Compound; Space group; Theory; Cell volume per atom [Å³ per atom]; observed
InAlO3; Cc; SevenNet-0 (machine-learned potential); 16; -
W2MoSiGe5; C2; PET-MAD-S 1.6 (machine-learned potential); 15; -
Ta2Mo2O11; R-3m; CHGNet 0.3.0+D3(BJ) (machine-learned potential); 16; -
RhAl; R-3m; MACE-MPA-0 (machine-learned potential); 14; -
ScIrSi3; I4mm; MACE-MPA-0 (machine-learned potential); 16; -
Ca2P; R-3m; PET-MAD-S 1.6 (machine-learned potential); 35; -
CoCu3; Pm-3m; GGA-PBEsol; 11; -
Sc2CS; P3m1; GGA-PBE; 20; -
Mg4SnSiO8; F-43m; vdW-DF-cx; 11; -
K2NaAlAs2; Ibam; CHGNet 0.3.0 (machine-learned potential); 29; -
NiCu5; C2/m; SevenNet-0 (machine-learned potential); 12; -
Pd; Fm-3m; GGA-PBE; 15; volume 14.71 Å³/atom (diffraction)
SbAsI6; R3; PBE+D3(BJ); 38; -
In3Al2GaN6; Cm; GGA-PBEsol; 13; -
GaAl4P3As2; Imm2; GGA-PBE; 22; -
diamond-cubic Ge; Fd-3m; GGA-PBEsol; 23; volume 22.63 Å³/atom (298 K, diffraction)
rock-salt PbSe; -; GFN1-xTB (tight binding); 26; volume 28.71 Å³/atom (diffraction)
β-Ga2Se3; Cc; GGA-PBEsol; 24; volume 24.56 Å³/atom (diffraction)
CsRbO2; Pmmn; MACE-MPA-0 (machine-learned potential); 26; -
CuAg3Br4; P-43m; AM05; 28; -
Cu; -; vdW-DF-cx; 11; volume 11.81 Å³/atom (diffraction)
La5YTa2O14; C2/m; MACE-MPA-0 (machine-learned potential); 15; -
Bi2Te3; R-3m; MACE-MPA-0+D3(BJ) (machine-learned potential); 34; volume 33.95 Å³/atom (diffraction)
CoNiAl2; P4/mmm; GGA-PBEsol; 11; -